Calculated properties

At the PBE level, RuNi6Al (space group No. 123) (uniaxial [110] strain of +1.6%, laterally clamped) shows a total magnetic moment per atom of 0.47 μ_B/atom. At the PBEsol level, Fe2Co3Ni3 (space group P4mm) (-2.25% uniaxial strain along [110]) shows a total magnetic moment per atom of 1.45 μ_B/atom. According to LDA, Rb2VPAs (space group No. 71) has a total magnetic moment per atom of 0.41 μ_B/atom. At the revPBE level, PdCoPt3Ni3 (space group P-4m2) shows a total magnetic moment per atom of 0.71 μ_B/atom. At the r2SCAN level, nickel germanate (Ni2GeO4) (space group No. 227) (+1.5% (001) biaxial strain, out-of-plane dimension fixed) shows a total magnetic moment per atom of 0.57 μ_B/atom. At the PBE+U level, ilmenite-type nickel(II) titanate shows a total magnetic moment per atom of 0.40 μ_B/atom. In the lab, NiTiO3 (R-3) shows a saturation moment per atom of 0.446 μB (in a saturating field, 1.5 K, pulsed-field magnetisation). At the PBEsol level, Li4CoCuIn2 (space group No. 160) (-0.75% biaxial strain parallel to (11-20)) shows a total magnetic moment per atom of 0.03 μ_B/atom. According to TPSS, bcc Fe (space group Im-3m) (started as Fmmm) has a total magnetic moment per atom of 2.34 μ_B/atom. In the lab, Fe (Im-3m) shows a saturation moment per atom of 2.22 μB (from saturation magnetisation). At the PBE level, Ba2CrSi2O8 (space group No. 100) shows a total magnetic moment per atom of 0.15 μ_B/atom. At the r2SCAN level, SRO (SrRuO3) (space group No. 140) (-1% biaxial strain parallel to (001)) shows a total magnetic moment per atom of 0.40 μ_B/atom. When unstrained SrRuO3 (GdFeO3-type orthorhombic perovskite, Pnma) is measured, the saturation moment per atom is 0.32 μB (approximate). According to PBE+U, KMn3TaO9 (space group No. 31) has a total magnetic moment per atom of 0.64 μ_B/atom. At the PBEsol level, L10 NiFe (-1.6% uniaxial deformation along [001]) shows a total magnetic moment per atom of 1.59 μ_B/atom. Experiment gives unstrained Fe0.5Ni0.5 (alloy, Fm-3m) a saturation moment per atom of 1.69 μB (experimental value quoted from Swartzendruber et al.).